Relaxed structures from a DFT study of Sc on B's site in BAs (F-43m)

They can include metastable forms and reference structures, such as a clean host or a free molecule. Learned potentials proposed many of the starting structures, and made any amorphous part.

A periodic cell (As27B26Sc), relaxed in r2SCAN with forces of up to 0.38 eV/Å left:
54
Lattice="-7.1767 0 7.1767 0 7.1767 7.1767 -7.1767 7.1767 0" pbc="T T T"
Sc -0.667 0.658 0.703
As -3.562 3.566 3.548
As -5.958 5.96 3.558
As -8.331 8.336 3.576
B -9.543 9.549 4.747
B -4.761 4.762 4.758
B -7.141 7.146 4.774
As -5.955 3.567 5.946
As -3.565 5.955 5.946
As -10.738 8.357 5.944
As -8.353 10.745 5.945
As -8.356 5.969 5.961
As -5.965 8.361 5.963
B -7.142 4.773 7.143
B -4.767 7.146 7.143
B -11.876 9.605 7.134
B -9.599 11.88 7.137
B -9.548 7.17 7.161
B -7.166 9.553 7.162
As -8.34 3.584 8.324
As -10.745 5.962 8.339
As -5.964 5.97 8.349
As -3.58 8.345 8.325
As -10.756 10.76 8.345
As -5.958 10.751 8.34
As -8.36 8.363 8.355
As -12.838 8.493 8.49
As -8.493 12.849 8.488
B -9.546 4.76 9.537
B -7.161 7.166 9.547
B -4.758 9.551 9.538
B -11.872 7.138 9.609
B -14.269 9.597 9.589
B -9.553 9.559 9.556
B -7.139 11.877 9.604
B -11.954 11.959 9.561
B -9.598 14.28 9.595
As -8.354 5.96 10.732
As -5.956 8.36 10.733
As -10.751 8.355 10.756
As -13.15 10.809 10.795
As -8.35 10.755 10.757
As -10.807 13.154 10.799
B -9.596 7.148 11.878
B -7.149 9.596 11.881
B -11.955 9.564 11.951
B -14.338 12.003 11.997
B -9.56 11.958 11.951
B -11.999 14.344 11.998
As -8.487 8.484 12.858
As -10.803 10.807 13.135
As -13.28 13.287 13.259
B -9.595 9.598 14.245
B -12.004 12.009 14.322

A periodic cell (As27B26Sc, charge +2), relaxed in r2SCAN with forces of up to 0.17 eV/Å left:
54
Lattice="-7.1767 0 7.1767 0 7.1767 7.1767 -7.1767 7.1767 0" pbc="T T T"
Sc -7.188 7.19 0.823
As -3.587 3.59 3.517
As -6.013 6.014 3.513
As -8.337 8.343 3.515
B -2.378 2.385 4.685
B -4.795 4.797 4.684
B -7.175 7.177 4.752
As -5.989 3.637 5.905
As -3.636 5.993 5.903
As -10.714 8.364 5.903
As -5.982 8.371 5.949
As -8.362 10.721 5.907
As -8.369 5.985 5.95
B -4.695 2.48 6.971
B -2.479 4.702 6.973
B -7.164 4.803 7.146
B -9.552 7.188 7.147
B -4.799 7.169 7.146
B -7.185 9.554 7.147
As -8.367 3.614 8.327
As -10.741 5.985 8.328
As -3.61 8.371 8.328
As -5.983 10.743 8.328
As -5.986 5.99 8.355
As -8.364 8.367 8.355
As -10.763 10.769 8.427
As -12.71 8.821 8.548
As -8.808 12.717 8.543
B -7.145 2.46 9.541
B -9.553 4.8 9.545
B -11.9 7.204 9.539
B -2.451 7.153 9.541
B -4.797 9.556 9.545
B -7.203 11.897 9.54
B -4.815 4.821 9.585
B -7.175 7.179 9.56
B -9.534 9.539 9.583
As -8.366 5.988 10.754
As -10.717 8.374 10.811
As -5.985 8.37 10.754
As -8.367 10.719 10.813
As -13.161 10.818 10.815
As -10.811 13.163 10.814
B -7.183 4.822 11.976
B -9.54 7.169 11.967
B -4.815 7.188 11.972
B -7.168 9.539 11.972
B -11.953 9.579 11.957
B -9.575 11.955 11.957
As -8.372 8.37 13.171
As -10.765 10.768 13.16
As -13.164 13.172 13.185
B -9.576 9.578 14.326
B -11.954 11.957 14.326

A periodic cell (As27B26Sc, charge -2), relaxed in r2SCAN with forces of up to 0.16 eV/Å left:
54
Lattice="-7.1767 0 7.1767 0 7.1767 7.1767 -7.1767 7.1767 0" pbc="T T T"
Sc -6.076 6.086 1.057
As -3.607 3.623 3.525
As -8.387 8.391 3.542
As -6.068 5.982 3.633
B -2.412 2.42 4.747
B -4.804 4.807 4.755
B -7.219 7.208 4.783
As -5.992 3.598 5.943
As -3.6 5.995 5.945
As -10.782 8.4 5.929
As -8.388 10.799 5.942
As -8.388 6 5.95
As -6.003 8.388 5.957
B -9.551 7.227 7.12
B -7.222 9.572 7.146
B -4.769 2.449 7.155
B -7.186 4.799 7.151
B -2.445 4.778 7.166
B -4.8 7.187 7.153
As -8.382 3.586 8.335
As -10.611 6.04 8.3
As -5.995 5.993 8.348
As -8.393 8.399 8.341
As -3.591 8.388 8.333
As -13.146 8.528 8.345
As -10.777 10.774 8.342
As -6.079 10.677 8.359
As -8.503 13.139 8.379
B -9.555 4.796 9.534
B -7.192 7.197 9.545
B -11.84 7.266 9.536
B -4.798 9.581 9.527
B -7.17 2.438 9.561
B -4.796 4.796 9.552
B -2.439 7.171 9.568
B -9.599 9.569 9.562
B -7.305 11.863 9.642
As -8.392 5.996 10.737
As -5.99 8.4 10.73
As -13.176 10.779 10.747
As -10.779 13.173 10.745
As -10.752 8.375 10.777
As -8.413 10.716 10.8
B -7.181 4.796 11.897
B -4.781 7.193 11.89
B -9.561 7.21 11.964
B -7.209 9.549 11.972
B -11.977 9.584 11.951
B -9.595 11.964 11.954
As -13.207 13.219 12.958
As -10.765 10.763 13.146
As -8.299 8.295 13.199
B -11.896 12.015 14.224
B -9.553 9.551 14.291

A periodic cell (As27B26Sc, charge -2, atomic moments summing to 1.1 μB), relaxed in r2SCAN with forces of up to 0.15 eV/Å left:
54
Lattice="-7.1767 0 7.1767 0 7.1767 7.1767 -7.1767 7.1767 0" pbc="T T T"
Sc -1.042 1.048 1.046
As -3.557 3.561 3.54
As -5.956 5.961 3.548
As -8.345 8.322 3.674
B -4.756 4.76 4.753
B -7.128 7.139 4.785
B -9.55 9.552 4.767
As -5.949 3.555 5.939
As -3.555 5.958 5.945
As -10.744 8.353 5.939
As -8.351 10.753 5.945
As -8.342 5.959 5.953
As -5.955 8.351 5.954
B -7.127 4.781 7.138
B -4.78 7.136 7.141
B -9.544 7.162 7.153
B -11.885 9.572 7.153
B -7.159 9.55 7.154
B -9.572 11.898 7.164
As -8.331 3.679 8.303
As -10.756 5.964 8.338
As -5.954 5.957 8.342
As -3.666 8.328 8.308
As -10.746 10.749 8.343
As -5.959 10.758 8.339
As -12.972 8.385 8.352
As -8.354 8.356 8.352
As -8.373 12.981 8.361
B -9.551 4.778 9.539
B -7.153 7.156 9.545
B -4.773 9.548 9.536
B -11.902 7.173 9.571
B -14.245 9.616 9.585
B -9.55 9.553 9.555
B -11.945 11.939 9.552
B -7.168 11.903 9.576
B -9.609 14.265 9.614
As -8.354 5.955 10.738
As -10.746 8.351 10.748
As -5.949 8.353 10.735
As -8.346 10.744 10.749
As -13.142 10.781 10.773
As -10.783 13.137 10.775
B -9.563 7.17 11.898
B -11.943 9.557 11.947
B -7.159 9.559 11.896
B -9.551 11.942 11.946
B -14.311 11.971 11.968
B -11.964 14.314 11.965
As -8.336 8.338 12.972
As -10.771 10.776 13.139
As -13.228 13.235 13.204
B -9.584 9.592 14.232
B -11.976 11.979 14.294

A periodic cell (As27B26Sc, charge -4), relaxed in r2SCAN with forces of up to 0.27 eV/Å left:
54
Lattice="-7.1767 0 7.1767 0 7.1767 7.1767 -7.1767 7.1767 0" pbc="T T T"
B -4.768 2.416 2.416
B -7.183 4.787 2.441
B -9.57 7.163 2.433
As -3.572 3.606 3.586
As -5.966 5.987 3.595
As -8.371 8.39 3.59
B -7.173 2.431 4.804
B -9.561 4.794 4.798
B -4.788 4.79 4.805
B -11.911 7.191 4.795
B -7.171 7.188 4.802
B -9.58 9.56 4.809
As -5.961 3.588 5.987
As -8.364 5.992 5.99
As -3.705 5.96 6.022
Sc -1.109 6.034 6.024
As -10.758 8.4 5.99
As -5.967 8.395 5.998
As -8.448 10.641 6.046
B -9.559 2.425 7.167
B -11.922 4.808 7.173
B -7.162 4.795 7.197
B -9.558 7.192 7.2
B -4.795 7.194 7.212
B -11.961 9.57 7.23
B -7.161 9.572 7.206
B -9.67 11.882 7.258
As -13.203 8.325 8.335
As -8.366 3.587 8.388
As -10.762 5.993 8.391
As -5.964 5.997 8.384
As -8.348 8.399 8.385
As -3.565 8.383 8.372
As -10.793 10.751 8.416
As -5.972 10.797 8.369
As -8.346 13.17 8.472
B -9.561 4.794 9.573
B -11.961 7.214 9.586
B -7.131 7.223 9.556
B -14.318 9.569 9.585
B -9.556 9.575 9.61
B -11.962 11.968 9.609
As -8.315 6.028 10.599
As -10.753 8.362 10.771
As -5.963 8.396 10.78
As -13.167 10.776 10.77
As -8.346 10.766 10.785
As -10.763 13.183 10.78
B -7.011 4.892 11.874
B -9.535 7.248 11.906
B -11.947 9.584 11.986
As -8.299 8.504 13.19
As -10.759 10.777 13.18
As -13.005 13.23 13.17

A periodic cell (As27B26Sc, charge -3, atomic moments summing to 0.5 μB), relaxed in r2SCAN with forces of up to 0.16 eV/Å left:
54
Lattice="-7.1767 0 7.1767 0 7.1767 7.1767 -7.1767 7.1767 0" pbc="T T T"
Sc -6.069 6.082 1.066
As -3.613 3.621 3.531
As -8.388 8.392 3.55
As -6.054 6.002 3.671
B -2.416 2.421 4.749
B -4.803 4.808 4.758
B -7.222 7.211 4.788
As -5.991 3.598 5.94
As -8.39 6.003 5.947
As -3.599 5.994 5.939
As -10.785 8.394 5.936
As -8.391 10.794 5.938
As -6.011 8.394 5.952
B -9.556 7.217 7.13
B -4.802 7.191 7.149
B -7.224 9.57 7.147
B -4.772 2.45 7.162
B -7.187 4.801 7.15
B -2.445 4.781 7.164
As -8.384 3.589 8.339
As -10.633 6.038 8.286
As -5.995 5.996 8.35
As -8.395 8.396 8.338
As -3.59 8.388 8.339
As -13.156 8.523 8.341
As -6.059 10.659 8.322
As -10.774 10.776 8.341
As -8.505 13.15 8.354
B -9.568 4.801 9.533
B -7.194 7.197 9.546
B -4.8 9.579 9.534
B -7.168 2.439 9.568
B -4.795 4.798 9.551
B -2.435 7.171 9.566
B -11.87 7.257 9.558
B -9.59 9.577 9.556
B -7.282 11.889 9.613
As -8.394 5.993 10.736
As -5.989 8.398 10.736
As -13.176 10.778 10.748
As -10.774 13.175 10.745
As -10.75 8.375 10.766
As -8.388 10.736 10.779
B -7.18 4.794 11.9
B -4.784 7.183 11.896
B -11.97 9.583 11.949
B -9.585 11.963 11.949
B -9.561 7.211 11.963
B -7.21 9.553 11.971
As -13.205 13.214 12.974
As -10.763 10.764 13.147
As -8.294 8.29 13.203
B -11.911 11.986 14.234
B -9.552 9.551 14.293

A periodic cell (As27B26Sc, charge -3, atomic moments summing to 1.5 μB), relaxed in r2SCAN with forces of up to 0.18 eV/Å left:
54
Lattice="-7.1767 0 7.1767 0 7.1767 7.1767 -7.1767 7.1767 0" pbc="T T T"
Sc -6.103 6.108 1.062
As -3.614 3.615 3.535
As -8.38 8.382 3.545
As -6.006 5.997 3.654
B -2.408 2.411 4.751
B -4.797 4.797 4.771
B -7.2 7.201 4.78
As -5.995 3.604 5.936
As -3.602 5.996 5.935
As -10.791 8.394 5.941
As -5.994 8.391 5.949
As -8.392 10.794 5.94
As -8.389 5.997 5.95
B -9.563 7.214 7.138
B -7.213 9.563 7.137
B -4.778 2.459 7.151
B -7.191 4.798 7.154
B -2.455 4.782 7.15
B -4.795 7.192 7.154
As -8.384 3.594 8.34
As -10.678 6.014 8.313
As -5.991 5.992 8.345
As -8.39 8.39 8.331
As -3.594 8.388 8.339
As -6.01 10.68 8.309
As -10.776 10.779 8.336
As -13.136 8.541 8.358
As -8.54 13.146 8.355
B -9.571 4.803 9.538
B -7.192 7.193 9.542
B -9.581 9.58 9.547
B -4.803 9.574 9.536
B -7.174 2.44 9.57
B -4.794 4.797 9.555
B -2.44 7.18 9.571
B -11.906 7.279 9.607
B -7.282 11.916 9.608
As -8.394 5.994 10.733
As -5.993 8.395 10.732
As -13.173 10.782 10.75
As -10.779 13.176 10.749
As -10.744 8.392 10.769
As -8.391 10.745 10.768
B -7.184 4.793 11.896
B -4.789 7.186 11.895
B -9.555 7.219 11.959
B -11.969 9.585 11.952
B -7.217 9.556 11.959
B -9.582 11.972 11.95
As -13.187 13.189 12.971
As -10.753 10.758 13.141
As -8.293 8.293 13.195
B -11.94 11.93 14.243
B -9.546 9.549 14.296

A periodic cell (As27B26Sc, charge -1, atomic moments summing to 0.6 μB), relaxed in r2SCAN with forces of up to 0.23 eV/Å left:
54
Lattice="-7.1767 0 7.1767 0 7.1767 7.1767 -7.1767 7.1767 0" pbc="T T T"
Sc -1.013 1.018 1.012
As -3.567 3.567 3.544
As -5.961 5.964 3.549
As -8.328 8.359 3.637
B -4.765 4.764 4.761
B -7.136 7.146 4.782
B -9.556 9.556 4.77
As -5.959 3.558 5.95
As -3.563 5.957 5.945
As -8.351 5.967 5.962
As -10.751 8.357 5.955
As -5.962 8.359 5.96
As -8.353 10.756 5.951
B -7.133 4.783 7.148
B -4.787 7.135 7.14
B -9.548 7.168 7.16
B -11.897 9.583 7.165
B -7.164 9.554 7.159
B -9.584 11.897 7.16
As -8.317 3.662 8.346
As -10.756 5.967 8.337
As -3.683 8.335 8.327
As -5.961 10.762 8.335
As -5.959 5.962 8.352
As -12.974 8.396 8.388
As -8.356 8.362 8.355
As -10.75 10.755 8.351
As -8.389 12.964 8.372
B -9.556 4.779 9.54
B -4.784 9.561 9.544
B -11.901 7.17 9.579
B -7.159 7.161 9.551
B -14.242 9.642 9.62
B -9.552 9.557 9.558
B -7.164 11.904 9.574
B -11.937 11.955 9.562
B -9.637 14.266 9.584
As -8.354 5.956 10.738
As -10.746 8.355 10.749
As -5.952 8.355 10.739
As -8.348 10.75 10.748
As -13.122 10.803 10.8
As -10.781 13.144 10.789
B -9.574 7.159 11.891
B -7.158 9.569 11.893
B -11.934 9.558 11.956
B -9.546 11.944 11.952
B -14.317 11.978 11.975
B -11.966 14.321 11.972
As -8.349 8.348 12.935
As -10.767 10.776 13.143
As -13.224 13.232 13.205
B -9.589 9.56 14.229
B -11.974 11.981 14.296

A periodic cell (As27B26Sc, charge +1, atomic moments summing to 0.7 μB), relaxed in r2SCAN with forces of up to 0.16 eV/Å left:
54
Lattice="-7.1767 0 7.1767 0 7.1767 7.1767 -7.1767 7.1767 0" pbc="T T T"
Sc -7.198 7.21 0.712
As -3.587 3.59 3.531
As -5.998 6 3.537
As -8.351 8.357 3.538
B -2.386 2.391 4.717
B -4.788 4.79 4.718
B -7.175 7.178 4.76
As -5.993 3.613 5.915
As -3.611 5.995 5.914
As -10.739 8.361 5.914
As -8.358 10.745 5.915
As -8.371 5.982 5.952
As -5.98 8.374 5.952
B -4.718 2.46 7.018
B -2.454 4.723 7.02
B -7.167 4.795 7.148
B -9.56 7.186 7.148
B -4.79 7.171 7.148
B -7.183 9.562 7.148
As -8.37 3.604 8.33
As -10.749 5.981 8.331
As -5.984 5.987 8.348
As -8.367 8.37 8.348
As -3.601 8.374 8.332
As -10.763 10.768 8.341
As -5.979 10.752 8.331
As -12.739 8.786 8.611
As -8.773 12.749 8.606
B -9.557 4.795 9.546
B -4.794 9.56 9.547
B -7.171 2.459 9.57
B -4.797 4.802 9.555
B -11.898 7.175 9.57
B -7.176 7.178 9.553
B -2.45 7.178 9.57
B -9.553 9.557 9.555
B -7.175 11.897 9.571
As -8.366 5.987 10.749
As -5.985 8.369 10.749
As -10.718 8.368 10.79
As -8.363 10.721 10.79
As -13.162 10.816 10.792
As -10.81 13.166 10.792
B -11.956 9.575 11.948
B -9.572 11.958 11.949
B -7.171 4.813 11.962
B -9.547 7.181 11.955
B -4.807 7.176 11.96
B -7.18 9.548 11.958
As -8.384 8.382 13.133
As -10.766 10.768 13.145
As -13.153 13.161 13.149
B -9.578 9.58 14.318
B -11.952 11.955 14.32

A periodic cell (As27B26Sc, charge +1, atomic moments summing to 0.7 μB), relaxed in r2SCAN with forces of up to 0.11 eV/Å left:
54
Lattice="-7.1767 0 7.1767 0 7.1767 7.1767 -7.1767 7.1767 0" pbc="T T T"
B -4.741 2.409 2.397
B -7.126 4.756 2.449
B -9.57 7.202 2.45
As -3.54 3.607 3.585
As -5.941 5.994 3.589
As -8.329 8.387 3.588
B -7.128 2.465 4.754
B -9.533 4.797 4.784
B -4.746 4.796 4.773
B -11.863 7.2 4.754
B -7.137 7.188 4.789
B -9.528 9.578 4.775
As -5.937 3.618 5.968
As -8.335 5.991 5.972
As -3.618 6.007 5.983
As -10.709 8.388 5.969
As -5.939 8.383 5.978
As -8.313 10.7 5.982
Sc -0.936 6.208 6.222
B -4.772 2.377 7.144
B -9.559 2.457 7.183
B -11.869 4.764 7.184
B -7.136 4.805 7.172
B -9.52 7.19 7.172
B -4.752 7.212 7.202
B -7.111 9.568 7.203
B -9.589 11.908 7.225
As -13.139 8.363 8.349
As -8.328 3.61 8.366
As -10.715 5.996 8.364
As -5.942 5.996 8.365
As -8.331 8.383 8.367
As -3.537 8.395 8.377
As -10.77 10.732 8.385
As -5.933 10.788 8.376
As -8.379 13.128 8.604
B -11.945 7.178 9.542
B -14.318 9.559 9.542
B -9.532 4.794 9.557
B -7.114 7.211 9.558
B -9.524 9.576 9.564
B -11.926 11.978 9.563
As -8.322 6 10.687
As -10.76 8.399 10.724
As -13.1 10.74 10.723
As -5.932 8.394 10.773
As -8.337 10.773 10.767
As -10.734 13.17 10.765
B -9.576 7.261 11.899
B -14.231 11.926 11.9
B -11.92 9.58 11.968
As -8.351 8.598 13.131
As -12.905 13.149 13.129
As -10.723 10.78 13.157

A periodic cell (As64B63Sc), relaxed in r2SCAN with forces of up to 0.10 eV/Å left:
128
Lattice="-9.5689 0 9.5689 0 9.5689 9.5689 -9.5689 9.5689 0" pbc="T T T"
B -7.231 7.229 0.006
Sc -0.653 0.632 0.659
B -4.772 2.386 2.387
B -2.386 4.772 2.388
B -4.776 7.171 2.395
B -9.552 7.081 2.476
B -7.085 9.556 2.471
As -3.58 3.582 3.581
As -5.975 5.976 3.587
As -8.363 8.366 3.596
As -10.737 10.742 3.597
B -9.568 4.781 4.79
B -4.778 4.777 4.78
B -11.968 7.172 4.802
B -7.171 7.168 4.79
B -2.393 7.171 4.778
B -14.385 9.568 4.818
B -9.553 9.551 4.8
B -4.786 9.566 4.789
B -11.954 11.955 4.773
B -7.173 11.965 4.802
B -9.568 14.383 4.819
As -5.975 3.587 5.977
As -8.371 5.98 5.982
As -3.586 5.976 5.977
As -10.766 8.37 5.991
As -5.98 8.371 5.982
As -13.153 10.764 5.979
As -8.37 10.767 5.991
As -10.762 13.156 5.981
B -7.231 0.006 7.233
B -11.969 4.799 7.175
B -7.171 4.786 7.173
B -14.377 7.192 7.195
B -9.565 7.175 7.18
B -4.787 7.169 7.174
B -0.005 7.229 7.233
B -11.96 9.569 7.183
B -7.178 9.563 7.18
B -14.343 11.961 7.173
B -9.57 11.96 7.184
B -4.801 11.965 7.174
B -11.963 14.343 7.174
B -7.193 14.377 7.194
As -8.364 3.594 8.365
As -10.767 5.988 8.373
As -5.981 5.981 8.373
As -13.163 8.381 8.381
As -8.375 8.374 8.377
As -3.594 8.366 8.365
As -15.541 10.774 8.37
As -10.768 10.768 8.379
As -5.989 10.768 8.372
As -13.158 13.157 8.375
As -8.38 13.165 8.381
As -10.772 15.542 8.37
B -9.554 4.793 9.556
B -4.787 4.782 9.57
B -2.474 7.082 9.554
B -11.961 7.18 9.572
B -7.178 7.175 9.568
B -14.354 9.576 9.578
B -9.571 9.569 9.572
B -4.797 9.552 9.556
B -16.655 12.036 9.558
B -11.964 11.961 9.575
B -7.182 11.96 9.572
B -9.578 14.353 9.579
B -4.817 14.384 9.569
As -10.742 3.592 10.742
As -3.595 10.744 10.739
As -13.155 5.98 10.763
As -8.371 5.988 10.769
As -15.542 8.371 10.773
As -10.768 8.377 10.769
As -5.989 8.371 10.768
As -13.159 10.771 10.772
As -8.378 10.768 10.769
As -15.517 13.2 10.77
As -10.771 13.159 10.772
As -5.98 13.156 10.763
As -13.204 15.513 10.768
As -8.369 15.543 10.773
As -17.622 10.923 10.923
As -10.931 17.607 10.932
B -7.174 4.799 11.972
B -9.57 7.18 11.963
B -4.801 7.173 11.971
B -11.964 9.571 11.965
B -7.181 9.569 11.962
B -19.059 12 12.004
B -14.352 11.965 11.971
B -9.573 11.962 11.966
B -11.968 14.349 11.971
B -7.173 14.343 11.965
B -12.002 19.068 12.004
As -10.762 5.98 13.156
As -13.158 8.375 13.159
As -8.379 8.381 13.165
As -15.515 10.765 13.204
As -10.771 10.771 13.16
As -5.978 10.764 13.155
As -17.933 13.202 13.204
As -13.166 13.165 13.167
As -8.374 13.157 13.159
As -10.764 15.512 13.206
As -15.565 15.566 13.181
As -13.203 17.936 13.205
B -7.171 11.96 14.345
B -7.193 7.192 14.379
B -9.576 9.576 14.356
B -11.97 11.965 14.354
B -14.364 14.362 14.366
As -10.772 8.371 15.543
As -13.201 10.765 15.517
As -8.369 10.774 15.543
As -10.768 13.2 15.519
As -15.565 13.179 15.566
As -17.963 15.592 15.591
As -13.179 15.566 15.566
As -15.591 17.963 15.592
B -12.037 9.558 16.656
B -9.558 12.035 16.657
As -10.92 10.922 17.626
As -13.203 13.203 17.934
As -15.59 15.592 17.965
As -18.071 18.074 18.072
B -12.003 12.001 19.058

A periodic cell (As64B63Sc, charge +2), relaxed in r2SCAN with forces of up to 0.16 eV/Å left:
128
Lattice="-9.5689 0 9.5689 0 9.5689 9.5689 -9.5689 9.5689 0" pbc="T T T"
B -2.348 2.354 0.018
B -4.76 4.764 0.012
Sc -9.035 8.942 0.557
B -4.802 2.416 2.403
B -7.187 4.812 2.398
B -2.406 4.803 2.4
B -4.805 7.193 2.394
B -2.497 0.054 2.49
B -0.02 2.49 2.472
As -3.6 3.601 3.597
As -5.994 5.997 3.592
As -8.407 8.403 3.598
As -10.78 10.786 3.613
B -4.79 0.035 4.795
B -7.181 2.415 4.784
B -2.405 2.415 4.801
B -9.572 4.765 4.824
B -4.795 4.802 4.788
B -0.016 4.792 4.793
B -11.968 7.18 4.816
B -7.191 7.195 4.779
B -2.404 7.184 4.782
B -9.589 9.595 4.805
B -4.766 9.578 4.817
B -7.176 11.973 4.804
As -5.99 3.603 5.984
As -8.383 5.991 5.987
As -3.601 5.991 5.983
As -10.773 8.38 6
As -5.992 8.382 5.985
As -13.16 10.778 5.992
As -8.377 10.773 5.997
As -10.775 13.165 5.993
B -7.098 0.056 7.093
B -9.568 2.355 7.239
B -4.784 2.416 7.177
B -11.948 4.774 7.205
B -7.185 4.804 7.179
B -2.406 4.798 7.18
B -14.339 7.181 7.188
B -9.573 7.189 7.19
B -4.803 7.184 7.179
B -11.966 9.586 7.188
B -7.183 9.579 7.188
B -2.357 9.573 7.23
B -9.578 11.973 7.186
B -4.766 11.955 7.2
B -7.175 14.347 7.179
As -8.376 3.603 8.379
As -10.765 5.984 8.388
As -5.991 5.984 8.381
As -13.154 8.381 8.382
As -8.377 8.378 8.385
As -3.611 8.373 8.376
As -15.541 10.791 8.374
As -10.769 10.771 8.384
As -5.985 10.767 8.386
As -13.162 13.166 8.38
As -8.379 13.157 8.379
As -10.778 15.55 8.377
B -7.113 2.492 9.566
B -9.569 4.8 9.585
B -4.792 4.792 9.574
B -2.489 7.124 9.563
B -11.963 7.19 9.581
B -7.182 7.186 9.58
B -14.351 9.597 9.565
B -9.573 9.58 9.581
B -4.795 9.575 9.584
B -11.967 11.973 9.575
B -7.185 11.97 9.578
B -9.589 14.358 9.566
As -15.555 8.403 10.748
As -10.775 3.602 10.778
As -13.165 5.99 10.77
As -8.375 5.987 10.779
As -10.768 8.378 10.777
As -5.991 8.375 10.778
As -13.158 10.774 10.776
As -8.379 10.77 10.776
As -3.613 10.778 10.78
As -15.517 13.193 10.782
As -10.775 13.156 10.776
As -5.994 13.167 10.77
As -13.206 15.503 10.784
As -8.405 15.552 10.75
As -17.809 11.075 10.913
As -11.142 17.761 11
B -7.18 4.801 11.977
B -9.573 7.186 11.973
B -4.8 7.183 11.975
B -16.734 9.648 11.987
B -11.965 9.581 11.97
B -7.184 9.579 11.971
B -14.349 11.972 11.978
B -9.576 11.971 11.97
B -11.975 14.346 11.981
B -9.642 16.724 12.012
As -10.773 5.985 13.162
As -13.166 8.381 13.16
As -8.377 8.376 13.165
As -15.525 10.768 13.199
As -10.768 10.767 13.17
As -5.991 10.774 13.162
As -13.153 13.141 13.189
As -17.945 13.193 13.207
As -8.382 13.167 13.161
As -15.551 15.543 13.173
As -10.785 15.504 13.215
As -13.207 17.933 13.22
B -7.181 7.183 14.356
B -9.57 9.577 14.361
B -11.954 11.956 14.389
B -14.35 14.357 14.373
As -10.777 8.375 15.544
As -8.375 10.779 15.544
As -17.943 15.501 15.516
As -15.504 17.934 15.515
As -13.13 10.744 15.592
As -15.534 13.142 15.57
As -10.753 13.121 15.598
As -13.148 15.529 15.577
B -9.589 7.127 16.668
As -17.721 17.76 17.583
As -15.509 15.503 17.939
As -13.123 13.121 17.968
As -10.654 10.631 18.07
B -16.713 16.727 19.082

A periodic cell (As64B63Sc, charge -1, atomic moments summing to 0.6 μB), relaxed in r2SCAN:
128
Lattice="-9.5689 0 9.5689 0 9.5689 9.5689 -9.5689 9.5689 0" pbc="T T T"
Sc -1.044 1.028 1.011
As -3.594 3.596 3.577
As -5.984 5.985 3.579
As -8.374 8.372 3.57
As -10.759 10.759 3.663
B -2.406 2.406 4.796
B -4.787 4.787 4.779
B -7.181 7.178 4.777
B -9.553 9.549 4.8
B -7.164 11.958 4.793
As -5.982 3.589 5.976
As -8.374 5.982 5.974
As -3.586 5.985 5.976
As -10.767 8.368 5.984
As -5.983 8.373 5.975
As -13.166 10.766 5.983
As -8.368 10.767 5.984
As -10.764 13.167 5.984
B -4.786 2.391 7.177
B -7.178 4.785 7.174
B -2.392 4.786 7.179
B -9.568 7.176 7.172
B -4.787 7.176 7.174
B -11.962 9.568 7.175
B -7.181 9.563 7.173
B -9.57 11.96 7.176
B -4.792 11.955 7.168
As -8.371 3.582 8.362
As -10.766 5.99 8.363
As -5.982 5.982 8.369
As -13.163 8.377 8.368
As -8.375 8.372 8.369
As -3.583 8.373 8.365
As -15.552 10.763 8.364
As -10.767 10.767 8.37
As -5.994 10.765 8.363
As -13.158 13.158 8.37
As -8.377 13.164 8.37
As -10.761 15.554 8.366
B -9.546 4.812 9.547
B -4.818 9.541 9.548
B -4.788 4.782 9.57
B -11.961 7.182 9.563
B -7.178 7.174 9.565
B -14.355 9.572 9.566
B -9.571 9.567 9.566
B -16.692 11.996 9.57
B -11.963 11.959 9.567
B -7.184 11.96 9.564
B -9.575 14.353 9.567
B -12.004 16.689 9.571
As -10.739 3.701 10.77
As -13.168 5.993 10.755
As -8.366 5.991 10.761
As -15.552 8.369 10.75
As -10.767 8.376 10.762
As -5.994 8.363 10.761
As -3.706 10.743 10.768
As -17.775 10.803 10.799
As -13.16 10.766 10.761
As -8.377 10.767 10.762
As -15.533 13.177 10.76
As -10.768 13.158 10.761
As -5.994 13.17 10.756
As -13.183 15.527 10.758
As -8.371 15.552 10.751
As -10.814 17.769 10.805
B -11.975 4.812 11.965
B -7.169 4.794 11.96
B -14.356 7.183 11.952
B -9.568 7.18 11.957
B -4.799 7.164 11.959
B -16.693 9.571 11.986
B -11.962 9.57 11.958
B -7.183 9.567 11.957
B -14.352 11.961 11.96
B -9.573 11.96 11.957
B -4.814 11.975 11.964
B -19.059 12.051 12.017
B -11.966 14.348 11.959
B -7.187 14.356 11.952
B -9.574 16.689 11.988
B -12.058 19.062 12.024
As -10.764 5.992 13.16
As -13.159 8.376 13.152
As -8.376 8.377 13.158
As -15.533 10.762 13.169
As -10.766 10.766 13.155
As -5.99 10.766 13.159
As -17.922 13.201 13.199
As -13.16 13.157 13.155
As -8.377 13.159 13.151
As -10.763 15.529 13.17
As -15.558 15.555 13.166
As -13.205 17.918 13.203
B -11.959 7.182 14.349
B -14.357 9.572 14.347
B -11.964 11.96 14.348
B -7.181 11.958 14.347
B -9.575 14.354 14.347
B -9.565 4.804 14.369
B -7.184 7.181 14.361
B -9.571 9.571 14.351
B -4.806 9.565 14.369
B -14.355 14.351 14.353
B -11.96 16.729 14.363
As -10.759 8.365 15.545
As -13.177 10.759 15.524
As -8.361 10.762 15.542
As -10.761 13.177 15.525
As -15.553 13.165 15.556
As -17.957 15.57 15.565
As -13.166 15.551 15.556
As -15.569 17.955 15.564
B -11.995 9.568 16.681
B -9.567 11.995 16.675
B -16.751 14.362 16.747
B -11.959 14.356 16.738
B -14.364 16.748 16.746
B -19.111 16.766 16.767
B -16.765 19.111 16.762
As -10.791 10.8 17.73
As -13.19 13.189 17.928
As -15.565 15.566 17.951
As -18.006 18.011 18.003
B -12.007 12.01 19.05
B -14.371 14.368 19.128
B -16.767 16.764 19.102
